Simulation summary

With SOGGA, we obtain for Pt4SiGe3 (Pmm2) a volume of 19.4 Å³ per atom.
Calculations on LaY2In (Pmm2) with DFT-r2SCAN yield a volume of 31.0 Å³ per atom.
Calculations on Ba2RuRhGe2 (P-4m2) (ε_[100] = +0.5%, uniaxial) with DFT-PBEsol yield a volume of 25.5 Å³ per atom.
Calculations on FrYSe2 (R-3m) (ε_[11-20] = +0.8%, uniaxial) with r²SCAN+SOC yield a volume of 33.5 Å³ per atom.
With rigid-ion Morse (force field), we obtain for ilmenite-type ZnTiO3 (R-3) (+0.75% uniaxial strain along [0001]) a volume of 10.4 Å³ per atom.
Calculations on La4Pd2Zn2BC (I4/mmm) with DFT-PBEsol yield a volume of 22.4 Å³ per atom.
With DFT-PBEsol, we obtain for YRu2GeSi (I4mm) (+2% biaxial strain parallel to (001)) a volume of 17.1 Å³ per atom.
With PET-MAD-S 1.6 (machine-learned potential), we obtain for TaAlRu3 (Cmcm) a volume of 14.4 Å³ per atom.
With DFT-PBEsol, we obtain for MgZnTl2F6 (Fm-3m) a volume of 13.7 Å³ per atom.
Calculations on WS3 (Imma) with GFN1-xTB (tight binding) yield a volume of 19.4 Å³ per atom.
With DFT-r2SCAN, we obtain for RbAlO2 (I-42d) a volume of 15.5 Å³ per atom. In the lab, RbAlO2 (Fd-3m) shows a volume of 15.47 Å³/atom (diffraction).
Calculations on LuTi2InC (P4/mmm) with DFT-PBEsol yield a volume of 16.7 Å³ per atom.
Calculations on Al2NP (Cm) with TM yield a volume of 14.5 Å³ per atom.
Calculations on CuNbO3 (C2/m) (+2% biaxial strain parallel to (001)) with MACE-MPA-0+D3(BJ) (machine-learned potential) yield a volume of 14.2 Å³ per atom. Measurements on unstrained CuNbO3 (C2/m) find a volume of 13.54 Å³/atom (diffraction).
Calculations on post-perovskite MgGeO3 (Cmcm) (+1.5% uniaxial strain along [010]) with PET-OMat-S (machine-learned potential) yield a volume of 9.6 Å³ per atom. Measurements on unstrained MgGeO3 (C2/c) find a volume of 10.88 Å³/atom (293 K, diffraction).
Calculations on AuAg3 (I4/mmm) (-2% biaxial strain parallel to (001)) with DFT-r2SCAN yield a volume of 17.1 Å³ per atom.
With DFT-PBEsol, we obtain for MgPt2In (P4/mmm) a volume of 16.5 Å³ per atom.
With GFN1-xTB (tight binding), we obtain for SnGe7Si4 (P1) (-1.6% biaxial strain parallel to (001)) a volume of 23.4 Å³ per atom.
Calculations on Rh (P6_3/mmc) (-1% biaxial strain parallel to (0001)) with GFN1-xTB (tight binding) yield a volume of 14.2 Å³ per atom. Experiment gives unstrained Rh (Fm-3m) a volume of 13.75 Å³/atom (diffraction).
With DFT-PBEsol, we obtain for Sc8Zr2ZnIn (I4/mmm) a volume of 22.1 Å³ per atom.
With r²SCAN+D3(BJ), we obtain for In4S3SeTe2 (R3m) a volume of 25.6 Å³ per atom.
With PET-OMat-S (machine-learned potential), we obtain for ScSb (P6_3/mmc) (under an applied pressure of 1 GPa) a volume of 25.8 Å³ per atom. As measured, ScSb (Fm-3m) at ambient pressure has a volume of 24.87 Å³/atom (diffraction).
Calculations on Ca5Mg (P4/mmm) with DFT-HSE06 yield a volume of 39.9 Å³ per atom.
With DFT-PBEsol, we obtain for Ca5VO6 (C2/m) (remark: not the ground state) a volume of 12.7 Å³ per atom.
Calculations on Ba3SrAg4Se6 (Cm) (-1.5% biaxial strain parallel to (100)) with PET-OMat-S (machine-learned potential) yield a volume of 28.1 Å³ per atom.
With MACE-MPA-0 (machine-learned potential), we obtain for RuAl5 (P-62m) a volume of 14.6 Å³ per atom.
With PET-OMat-S (machine-learned potential), we obtain for TaTi2CN2 (Cm) a volume of 10.5 Å³ per atom.
Calculations on PtNiGe2Si2 (R-3m) with DFT-r2SCAN yield a volume of 15.7 Å³ per atom.
Calculations on SnHfO3 (R3m) (started as R3m) with DFT-PBEsol yield a volume of 14.2 Å³ per atom.
Calculations on Sn3Ge5 (Cm) with optB88-vdW yield a volume of 28.7 Å³ per atom.
With SCAN+rVV10, we obtain for ZrNiSi4 (R-3m) a volume of 15.4 Å³ per atom.
Calculations on beta-NbH with DFT-r2SCAN yield a volume of 10.4 Å³ per atom.